DFT results

- PdSi2P3 (Imm2), substitutional As impurity at the P site (next to 2 Pd and 2 Si), on 1 of 15 sublattice sites: DFT-r2SCAN lattice constant a 3.547 Å, lattice constant b 11.34 Å, lattice constant c 5.509 Å, mean distance from the doped site to its 4 nearest neighbours 2.404 Å, change in volume per atom 0.776 %
- orthorhombic SZO (Pnma), substitutional Se impurity at the O site (site 2 of 2), on 1 of 24 sublattice sites: DFT-HSE06 lattice constant a 5.935 Å, lattice constant b 8.177 Å, lattice constant c 5.895 Å, mean distance from the doped site to its 2 nearest neighbours 2.501 Å, change in volume per atom 3.682 %
- Cs2TlTiCl6 (Fm-3m), substitutional Pt impurity at the Ti site, on 1 of 4 sublattice sites: DFT-r2SCAN lattice constant a 10.89 Å, change in volume per atom -0.972 %
- Y2SiS (I41/amd), substitutional Cl impurity at the S site, with 10% chlorine: DFT-r2SCAN lattice constant a 5.707 Å, lattice constant c 11.47 Å, mean distance from the doped site to its 6 nearest neighbours 2.950 Å, change in volume per atom 0.293 %
- sudovikovite (platinum diselenide): r²SCAN+D3(BJ) lattice constant a 3.726 Å, lattice constant c 5.274 Å; vs experiment: a = 3.724, c = 5.062 Å (trigonal, C6)
- Ga4NP2Sb (Pmm2), substitutional Te impurity at the Sb site, on 1 of 4 sublattice sites: DFT-r2SCAN lattice constant a 3.806 Å, lattice constant b 3.836 Å, lattice constant c 10.76 Å, mean distance from the doped site to its 4 nearest neighbours 2.648 Å, change in volume per atom 0.603 %
- LaZn5Ga2 (Immm), substitutional Al impurity at the Ga site, on 1 of 8 sublattice sites: DFT-r2SCAN lattice constant a 4.103 Å, lattice constant b 7.098 Å, lattice constant c 9.811 Å, mean distance from the doped site to its 7 nearest neighbours 2.599 Å, change in volume per atom 0.204 %
- La2PdZn (P21/m), substitutional Mg impurity at the Zn site, on 1 of 8 sublattice sites: DFT-r2SCAN lattice constant a 6.124 Å, lattice constant b 4.739 Å, lattice constant c 8.020 Å, mean distance from the doped site to its 9 nearest neighbours 3.197 Å, change in volume per atom 0.837 %
- WTi3O8 (Immm): DFT-r2SCAN lattice constant a 5.927 Å, lattice constant b 6.528 Å, lattice constant c 6.626 Å
- cesium lead bromide (Cmcm), substitutional Cl impurity at the Br site (4-fold site), on 1 of 18 sublattice sites: DFT-r2SCAN lattice constant a 4.509 Å, lattice constant b 14.96 Å, lattice constant c 11.48 Å, mean distance from the doped site to its 2 nearest neighbours 2.919 Å, change in volume per atom -0.508 %
- VWFe2, (110) surface slab, approximately 8 Å thick: DFT-PBEsol lattice constant a 3.877 Å, lattice constant b 6.382 Å, mean distance to the nearest neighbour 2.392 Å, height between the outermost atoms 6.143 Å
- Li6NCl3 (P-3m1), S substituting for Cl (site 1 of 2), 1 in 12: DFT-r2SCAN lattice constant a 3.627 Å, lattice constant c 12.26 Å, mean distance from the doped site to its 6 nearest neighbours 2.350 Å, change in volume per atom -0.537 %
- Zr2Ir3PtSi4 (C222): DFT-r2SCAN lattice constant a 5.611 Å, lattice constant b 5.613 Å, lattice constant c 10.02 Å
- magnesium chromite (Cmcm): DFT-HSE06 (remark: not the ground state) lattice constant a 2.869 Å, lattice constant b 9.476 Å, lattice constant c 9.651 Å; vs experiment: a = 2.851, b = 9.489, c = 9.679 Å (powder, X-ray diffraction, on the paper's own axes)
- In7As2Sb5 (P1): DFT-r2SCAN lattice constant a 4.546 Å, lattice constant b 10.16 Å, lattice constant c 11.14 Å
- Y6AuAg5 (P2/m), substitutional Zn impurity at the Au site, on 1 of 4 sublattice sites: DFT-r2SCAN lattice constant a 5.118 Å, lattice constant b 7.222 Å, lattice constant c 8.084 Å, mean distance from the doped site to its 8 nearest neighbours 3.127 Å, change in volume per atom -0.018 %
- TaNb2VN4 (P-6m2), Ti substituting for V, 1 in 4: DFT-r2SCAN lattice constant a 2.913 Å, lattice constant c 11.28 Å, mean distance from the doped site to its 6 nearest neighbours 2.147 Å, change in volume per atom 0.642 %
- Sr2AgCuBi2 (Amm2): DFT-r2SCAN lattice constant a 8.825 Å, lattice constant b 4.783 Å, lattice constant c 8.278 Å, density 7.267 g/cm³, mean distance to the nearest neighbour 3.013 Å, mean distance from Bi to its 3 nearest neighbours 2.760 Å
- Cu2C2N2SeS (Pm): DFT-HSE06 lattice constant a 5.996 Å, lattice constant b 3.997 Å, lattice constant c 6.934 Å, density 3.140 g/cm³, mean distance to the nearest neighbour 1.496 Å, mean distance from Se to its nearest neighbour 1.818 Å
- 1T-titanium disulfide (P-3m1), substitutional Pd impurity at the Ti site, on 1 of 9 sublattice sites: r²SCAN+rVV10 lattice constant a 3.407 Å, lattice constant c 5.757 Å, mean distance from the doped site to its 6 nearest neighbours 2.411 Å, change in volume per atom 0.111 %
- orthorhombic MnAl6, substitutional Fe impurity at the Mn site, on 1 of 4 sublattice sites: DFT-r2SCAN lattice constant a 7.461 Å, lattice constant b 6.399 Å, lattice constant c 8.719 Å, mean distance from the doped site to its 10 nearest neighbours 2.524 Å, change in volume per atom -0.504 %
- Ru5Co3Ge2Si6 (P4mm), Ni substituting for Si (site 4 of 6), 16.7% Ni: DFT-PBEsol lattice constant a 2.904 Å, lattice constant c 22.61 Å, mean distance from the doped site to its 14 nearest neighbours 2.648 Å, change in volume per atom -0.569 %
- ScMoNi6 (Pmm2): DFT-r2SCAN lattice constant a 4.139 Å, lattice constant b 5.101 Å, lattice constant c 4.533 Å
- HfTaVC2 (R3m), substitutional Si impurity at the C site (next to 3 Ta and 3 V), on 1 of 14 sublattice sites: DFT-r2SCAN lattice constant a 3.169 Å, lattice constant c 22.14 Å, mean distance from the doped site to its 6 nearest neighbours 2.355 Å, change in volume per atom 2.758 %